compound & space group & case & theory & remark & result & experimental value \\
\hline
TaVO4 & Cmmm & - & rSCAN & not the ground state & maximum site-projected spin moment 1.752 μB & - \\
Gd$_{3}$Hf$_{2}$AuBi$_{3}$ & #193 & - & PBE+U & - & maximum site-projected spin moment 6.980 μB & - \\
FePS$_{3}$ & #12 & -2.4% biaxial strain in the (001) plane & optB88-vdW & not the ground state & maximum site-projected spin moment 3.231 μB; elastic strain energy 11.35 meV/atom; avg. in-plane stress (+ = tension) -3.947 GPa & unstrained FePS3 (monoclinic layered, C2/m): ordered moment 4.52 μB (single crystal, for Fe, 2 K, single-crystal neutron diffraction) \\
K$_{4}$CrPtF$_{12}$ & #166 & - & HSE06 hybrid DFT & - & maximum site-projected spin moment 1.730 μB & - \\
LiMnF$_{3}$ & #148 & -1.5% biaxial strain in the (11-20) plane & r2SCAN meta-GGA & - & maximum site-projected spin moment 4.594 μB; elastic strain energy 1.970 meV/atom; avg. in-plane stress (+ = tension) -1.554 GPa & - \\
filled skutterudite SrFe$_{4}$Sb$_{12}$ & - & - & DFT (PBE) & - & maximum site-projected spin moment 0.594 μB & - \\
K$_{3}$MoF$_{6}$ & #225 & at 15 GPa & DFT (PBEsol) & doubtful & maximum site-projected spin moment 1.503 μB & - \\
CuAlCr$_{4}$S$_{8}$ & #216 & +1.5% biaxial strain in the (001) plane, other dimensions held & DFT (PBEsol) & - & maximum site-projected spin moment 3.079 μB & unstrained CuAlCr4S8 (F-43m): ordered moment 2.2 μB (for Cr, 2 K, powder neutron diffraction) \\
Na$_{3}$CoNi$_{4}$O$_{8}$ & #12 & - & r2SCAN meta-GGA & - & maximum site-projected spin moment 1.600 μB & - \\
Nb$_{2}$WVO$_{8}$ & #35 & - & HSEsol & - & maximum site-projected spin moment 2.051 μB & - \\
LuCr$_{3}$Fe$_{4}$O$_{12}$ & #12 & - & r2SCAN meta-GGA & - & maximum site-projected spin moment 4.030 μB & - \\
SrCaCo$_{4}$O$_{8}$ & #44 & - & r2SCAN meta-GGA & - & maximum site-projected spin moment 2.760 μB & - \\